Calculated properties

DFT-r2SCAN run on CeLa2As3 (space group P-3m1, no. 164) finished: volume per atom = 29.2 Å^3/atom
DFT-r2SCAN run on Nb3Zr (space group Cmme, no. 67) finished: volume per atom = 19.2 Å^3/atom
r2SCAN+U run on Cr2InKF6 (space group I422, no. 97) finished: volume per atom = 15.0 Å^3/atom
DFT-r2SCAN run on PbPdRb (space group F-43m, no. 216) finished: volume per atom = 35.8 Å^3/atom
r2SCAN+rVV10 run on Ba2IrTaSe6 (space group P-3m1) finished: volume per atom = 25.9 Å^3/atom
DFT-r2SCAN run on ScV2Mn6Ge4 (space group P6/mmm) finished: volume per atom = 14.2 Å^3/atom
DFT-r2SCAN run on Li10Ge5IrO18 (space group P2/c, no. 13) finished: volume per atom = 9.1 Å^3/atom
DFT-r2SCAN run on SrCoRhSi2 (space group P4/nmm), no spin finished: volume per atom = 17.3 Å^3/atom
DFT-r2SCAN run on ScCuTe2 (space group C2/m, no. 12) finished: volume per atom = 25.6 Å^3/atom
DFT-r2SCAN run on KSi2As3 (space group C2/m, no. 12) finished: volume per atom = 27.0 Å^3/atom
DFT-PBE run on CuNaCl2 (space group R-3m, no. 166) finished: volume per atom = 28.2 Å^3/atom
HSEsol run on RaBaTe2 (space group R-3m) finished: volume per atom = 44.0 Å^3/atom
DFT-HSE06 run on CsK2As (space group Fm-3m) finished: volume per atom = 36.1 Å^3/atom
DFT-r2SCAN run on calcium carbonate (space group R32, no. 155) finished: volume per atom = 12.4 Å^3/atom; vs observed: CaCO3 (R-3c): volume = 12.26 Å³/atom (diffraction)
DFT-r2SCAN run on SnHgSrBa (space group F-43m, no. 216) finished: volume per atom = 35.2 Å^3/atom
DFT-PBE run on Al2B2P2O11 (space group Imm2, no. 44) finished: volume per atom = 22.1 Å^3/atom
DFT-r2SCAN run on Os3Nb2Ti (space group P2/m, no. 10) finished: volume per atom = 15.6 Å^3/atom
DFT-r2SCAN run on GaPt2Li (space group Fm-3m, no. 225) finished: volume per atom = 13.5 Å^3/atom
r2SCAN+U run on WScO4 (space group Pnc2, no. 30) finished: volume per atom = 11.5 Å^3/atom
r2SCAN+U+rVV10 run on CoKCl3 (space group Pnma, no. 62) finished: volume per atom = 22.6 Å^3/atom
DFT-r2SCAN run on AlYB2O6 (space group C2/c, no. 15) finished: volume per atom = 8.6 Å^3/atom
DFT-r2SCAN run on Cr3VSe2S4 (space group Imm2) finished: volume per atom = 19.4 Å^3/atom
DFT-r2SCAN run on ScZrS2 (space group P63/mmc), no spin finished: volume per atom = 17.9 Å^3/atom
DFT-r2SCAN run on Mn2SiP3 (space group Imm2, no. 44) finished: volume per atom = 19.6 Å^3/atom